Calculated properties

Calculations on IrF4 (space group Fdd2) (+0.5% biaxial strain in the (100) plane) with r²SCAN yield a lattice parameter a of 9.199 Å, a b-axis lattice constant of 9.782 Å, a c of 5.694 Å, a crystal density of 6.954 g/cm^3, an average nearest-neighbour interatomic distance of 1.927 Å and a shortest Ir–neighbor distance in the first coordination shell of 1.873 Å. Experimentally, IrF4 (Fdd2) has a = 9.64 Å (296 K, X-ray powder diffraction, on the paper's own axes).
Calculations on Fe4Ni5Pt (space group Amm2) with EAM (force field) yield a mean atomic volume of 11.4 Å3/atom.
Calculations on Ni2AgIr4 (space group #44) with GGA-PBEsol yield a formation enthalpy of 0.13 eV atom⁻¹.
Calculations on TaWS2Te2 (space group #156) (-3.6% biaxial strain in the (0001) plane, other dimensions held) with r²SCAN+D3(BJ) yield an energy difference ΔE with respect to the unstrained lattice of 28.73 meV/atom and an average in-plane stress (tensile positive) of -6.063 GPa.
Calculations on Nb5Mo3 (space group #123) (at 20 GPa) with SCAN yield a R(589 nm) of 60.77 %, a refractive index at 589 nm of 3.438, an Im(ñ) at 589 nm of 3.919, a refractive index at 193 nm of 1.104 and an Im(ñ) at 193 nm of 3.407.
Calculations on SnPb7Se4Te4 (space group #6) with rev-vdW-DF2 (remark: doubtful) yield an average electron effective mass of 0.12 mₑ.
Calculations on stannite Cu2HgSnSe4 (space group #121) (+2.4% biaxial strain in the (001) plane, other dimensions held) with PET-OMAD-S (machine-learned potential) yield an energy difference ΔE with respect to the unstrained lattice of 10.39 meV/atom and an average in-plane stress (tensile positive) of 2.714 GPa.
Calculations on ScIn2AlN4 (space group P4/mmm) with RPA@r²SCAN yield a formation enthalpy of -0.64 eV atom⁻¹.
With r²SCAN, we obtain for AuZnGa2 (space group #63) (on the lattice of CuZnGa2) an average nearest-neighbour interatomic distance of 2.433 Å and an Au-site bond length averaged over the 9 nearest neighbours of 2.565 Å.
With v2-sregTM, we obtain for PtCuAl3 (space group #107) an average DOS within approximately ±0.2 eV of the Fermi level of 0.252 states/eV per atom.
Calculations on VSi (space group P213) with GGA-PBEsol yield a formation enthalpy of -0.52 eV atom⁻¹.
With HSE, we obtain for LuZr4TiGe4 (space group P4/m) a computed bandgap of 0.00 eV.
With r²SCAN, we obtain for Sc2YAlO6 (space group #148) a formation enthalpy of -3.62 eV atom⁻¹.
With GGA-PBEsol, we obtain for RhNi5Cu4 (space group #123) a formation enthalpy of 0.05 eV atom⁻¹.
Calculations on Zr3Pt4As4 (space group #121) with r²SCAN yield an elastic stiffness c13 of 103.4 GPa, an elastic stiffness c33 of 166.7 GPa, an elastic stiffness c44 of 52.60 GPa, a ν_VRH of 0.344, an isotropic aggregate V_P of 4.313 km s⁻¹ and an aggregate shear-wave velocity V_S of 2.104 km s⁻¹.
Calculations on CaSnC2O6 (space group #148) (+3% biaxial strain in the (0001) plane, other dimensions held) with DFT-LDA yield a computed E_g^dir of 3.538 eV.
With OFR2, we obtain for Pd2AuAgSn4 (space group #164) a mean atomic volume of 21.0 Å3/atom.
Calculations on SrMoS4 (space group #141) with HSE yield a crystal density of 2.937 g/cm^3, an average nearest-neighbour interatomic distance of 2.319 Å, a lattice parameter a of 9.615 Å, a c of 7.630 Å and an average distance from the S site to its first coordination shell of 2.169 Å.
Calculations on LaPtPdIn2 (space group #129) (+0.75% shear strain between [110] and [001]) with GGA-PBEsol yield an energy difference ΔE with respect to the unstrained lattice of 0.119 meV/atom and a shear stress of 0.214 GPa.
With HSE, we obtain for Be2AlGaSi2P6 (space group #1) a formation enthalpy of -0.47 eV atom⁻¹.
Calculations on AlAuB4 (space group #191) (at 9 GPa) with MS2 yield an average DOS within approximately ±0.2 eV of the Fermi level of 0.116 states/eV per atom.
Calculations on CoPtPdNi5 (space group P4/mmm) (-0.5% uniaxial strain along [110]) with SevenNet-l3i5 (machine-learned potential) yield a mean atomic volume of 12.2 Å3/atom.
With PBEsol+DMFT, we obtain for TaMn4Au (space group #216) a max. long-lived d moment (PM state) of 0.865 Bohr magnetons, a largest equal-time local magnetic moment of any d shell of 2.178 Bohr magnetons and a quasiparticle mass enhancement of 2.015.
With GGA-PBEsol, we obtain for Ba3LaTa4Ir4 (space group #107) (on the lattice of Ba3SrTa4Ir4) an average DOS within approximately ±0.4 eV of the Fermi level of 0.939 states/eV per atom.